DFT results

silver(III) oxide (Ag2O3) (space group Fdd2, no. 43) | r²SCAN | volume 12.5 Å³ per atom; vs experiment: volume 12.36 Å³/atom (diffraction)